Computed values

With HSE06, we obtain for rhombohedral magnesium orthoborate (Mg₃(BO₃)₂) [R-3] a mean atomic volume of 9.2 Å^3/atom. In experiments on Mg3(BO3)2 (Pnnm), the volume is 9.29 Å³/atom (diffraction).
Calculations on the (111) facet of orthorhombic Sn₃Al₅In₇Zr₅ [F222] with LDA yield a surface energy γ of 1.31 J m⁻².
Calculations on monoclinic ReFeO₅ [C2/c] with r²SCAN+U+rVV10 yield a largest local moment of 3.67 μ_B, a saturation magnetisation μ_0M_s of 0.00 T and a magnetic energy difference ΔE = E_other − EFM (lowest-energy other order) of -232 meV per magnetic atom.
With r²SCAN, we obtain for trigonal ReNa₃O₅ [P3₁21] a magnetization M of 0.00 Bohr magnetons per atom.
With r²SCAN, we obtain for triclinic RuRhIn₂Ni₄O₁₂ [P1] a mean atomic volume of 10.1 Å^3/atom.
Calculations on Rh4GaGeAs2 [Pm] with r²SCAN+rVV10 yield a mean atomic volume of 15.1 Å^3/atom.
With r²SCAN+rVV10, we obtain for Nb6Hg2Zn [I4/mmm] a mean atomic volume of 18.0 Å^3/atom.
With r²SCAN+rVV10, we obtain for PbBi2CdMn4Al2O16 [Pm] a heat of formation of -2.07 eV per atom.
With HSE06, we obtain for monoclinic GaInK₂SeS₃ [C2/c] a computed smallest direct gap of 2.99 eV and a computed Eg^SOC of 2.98 eV.
Calculations on monoclinic CuLi₃Rb₂SeS₂ [C2/m] with rev-vdW-DF2 yield a heat of formation of -1.07 eV per atom.
Calculations on tetragonal BiAg₂O₄ [I4₁/a] (metal: Ag) with r²SCAN yield a reductive stability limit versus silver metal of 0.26 V, an Ag capacity of the first reduction step of 19 mAh/g, an oxidative decomposition voltage relative to silver metal of 0.31 V and a theoretical Ag capacity of the first oxidation plateau of 110 mAh/g.
Calculations on orthorhombic Mo₄YGe₂ [Pnnm] with PBEsol yield a mean atomic volume of 17.4 Å^3/atom.